Task: estimate the MS0 result for rhombohedral Sc₃GaAl₃N₇ in R3m (uniaxial strain ε = +2% along [11̄00]).
Answer: calculated minimum direct energy gap 2.398 eV

Task: estimate the DFT-PBEsol result for monoclinic Ag₉Cu in C2/m (+2% [001] uniaxial strain, lateral dimensions fixed).
Answer: N(E) within ~0.2 eV of EF 0.244 states/eV per atom, E_strained − E_unstrained 3.260 meV/atom and stress along the uniaxial loading direction (positive for tension) 3.262 GPa

Task: estimate the MACE-MPA-0 (machine-learned potential) result for trigonal Sc₂BiSb in P3m1 (ordered P3m1 structure with 12% unlike-atom pairs).
Answer: formation enthalpy -0.81 eV per atom

Task: estimate the LAK result for monoclinic Cd₆S₅Te in C2 (remark: doubtful: it includes the strain energy of another functional's geometry).
Answer: formation enthalpy -0.86 eV per atom

Task: estimate the N12-SX result for BiTe in Fm-3m.
Answer: average volume per atom 33.1 Å3/atom
In experiments on it, the volume is 33.85 Å³/atom (diffraction).

Q: What does TPSS give for hexagonal Mn₅Au in P6̄2m?
A: The magnetization M is 3.13 μB per atom.

Q: What does DFT (LDA) give for monoclinic Co₂P₂O₇ (cobalt pyrophosphate) in C2/m (↑↑ spin arrangement)?
A: The N(E) within ~0.4 eV of EF is 0.600 states/eV per atom, the degree of spin polarisation around EF is -97.71 % and the largest single-site spin moment (m_max) is 2.572 Bohr magnetons.

Q: What does PET-OMAD-S (machine-learned potential) give for tetragonal MgHgGe₂P₄ in I4̄?
A: The average volume per atom is 21.9 Å3/atom.